HSE06 gives a sheet of Cu2ZrS3 a computed widest gap near the Fermi level of 1.522 eV and a computed gap between filled and empty levels of 1.522 eV.

HISS gives monoclinic Zn$_4$HgCd$_3$S$_8$ in Pm a computed widest gap near the Fermi level of 2.502 eV and a computed gap between filled and empty levels of 2.502 eV.

optB88-vdW gives the neutral Li vacancy in trigonal HfLi$_2$Br$_6$ in P-31m (27-atom cell) a computed widest gap near the Fermi level of 3.013 eV and a computed gap between filled and empty levels of 0.000 eV.

optB86b-vdW gives Lu substituting for Mo in MoO3-II in P21/m (1 in 8) (remark: doubtful) a computed widest gap near the Fermi level of 1.126 eV. In experiments on undoped MoO3 (orthorhombic alpha-MoO3, Pnma), the band gap is 3.2 eV.

TASK gives neutral antisite P on the Sb sublattice (site 1 of 4) in orthorhombic Al$_3$In$_2$PSb$_4$ in Imm2 (50-atom cell) a computed widest gap near the Fermi level of 1.222 eV and a computed gap between filled and empty levels of 1.222 eV.

HSE06 gives In substituting for Ge (site 1 of 2) in GeS2 in Fdd2 (1 in 12) a computed widest gap near the Fermi level of 3.209 eV, a computed gap between filled and empty levels of 0.000 eV, a net spin moment of the cell of 1 μB and a largest spin moment on one atom of 0.130 μB. In experiments on undoped GeS2 (phase not stated), the band gap is 3.4 eV.

HSE06 gives a neutral Y-on-Ta antisite in YTaO4 in Pmn21 (24-atom cell) a computed widest gap near the Fermi level of 2.403 eV, a computed gap between filled and empty levels of 1.812 eV, a net spin moment of the cell of 2 μB and a largest spin moment on one atom of 0.745 μB. Experiment gives undoped YTaO4 (phase not stated) an optical gap of 5.0 eV (luminescence excitation spectrum).

HISS predicts that Ca on the La site (4-fold site) in orthorhombic NbLa$_3$O$_7$ in Cmcm (8.33% Ca) has a computed widest gap near the Fermi level of 4.190 eV, a computed gap between filled and empty levels of 0.807 eV, a net spin moment of the cell of 1 μB and a largest spin moment on one atom of 0.254 μB. In the lab, undoped NbLa3O7 (phase not stated) shows a band gap of 3.9 eV (powder).